Simulation summary

Task: estimate the r2SCAN meta-GGA result for HgB2GeO6 (R-3) (under biaxial strain of -1.5% in the (11-20) plane).
Answer: electron band mass 0.49 m_0

Task: estimate the r2SCAN+rVV10 result for YFeNi4 (F-43m).
Answer: total magnetic moment per atom 0.8 μB/atom
Experiment gives YFeNi4 (alloy, P6/mmm) a saturation moment per atom of 0.6667 μB (4 K, magnetometry up to 21 kOe).